When Li2FeSiO4 (Pmn21) is measured, the volume is 10.44 Å³/atom (diffraction). Calculations on Li₂FeSiO₄ (lithium iron orthosilicate) in Pc, #7 with r2SCAN+U yield an average volume per atom of 10 Å^3/atom.

Calculations on C₂N₂S₂ (thiocyanogen) in C2, #5 with rev-vdW-DF2 yield a formation energy per atom of 0.5 eV atom⁻¹.

Calculations on PtIrO₄ in P2/m, #10 with r²SCAN yield an average volume per atom of 11 Å^3/atom.

Calculations on Cr2IrN in P63/mmc with r²SCAN yield an average volume per atom of 11 Å^3/atom.

In experiments on CuSO4 (Pnma), the cohesive energy is 2385.2 kJ/mol (298 K). In experiments on CuSO4 (chalcocyanite, Pnma), the density is 3.89 g/cm³ (calculated from the cell, X-ray cell). With r2SCAN+rVV10, we obtain for CuSO₄ (cupric sulfate) in Cmcm, #63 a mass density of 4.08 g/cc, an energy relative to competing phases of 14 meV per atom and an atomisation energy per atom of 4.35 eV atom⁻¹.

With r²SCAN, we obtain for Cs₂MnCrS₄ in Imm2, #44 a total magnetic moment per atom of 0.4 μB per atom.

With G0W0 with spin-orbit coupling, we obtain for BiAs2Te3I3 in R3 a calculated electronic band gap of 1.0 eV.

With r²SCAN, we obtain for NbMo₂Co₂B₅ in Cmcm, #63 an elastic shear modulus of 160 GPa and a tensile modulus of 405 GPa.